When potassium copper lanthanum chloride (K2CuLaCl6) (Fm-3m, no. 225) (P = 8 GPa) is calculated with PBEsol+D3(BJ), the theoretical band gap is 2.6 eV.
When hexagonal WO3 (P6/mmm, no. 191) (P = 8 GPa) is calculated with HSE06, the theoretical band gap is 1.7 eV. In experiments on WO3 (P6/mmm), the band gap is 2.81 eV (nanostructure, UV-vis diffuse reflectance).
When SnSi2O6 (C2, no. 5) is calculated with r²SCAN, the theoretical band gap is 4.0 eV.
When cubic Ba2BiTaO6 is calculated with HSE06@PBE, the theoretical band gap is 3.9 eV. When Ba2BiTaO6 (R-3) is measured, the band gap is 3.2 eV (film, 40 nm, optical absorption).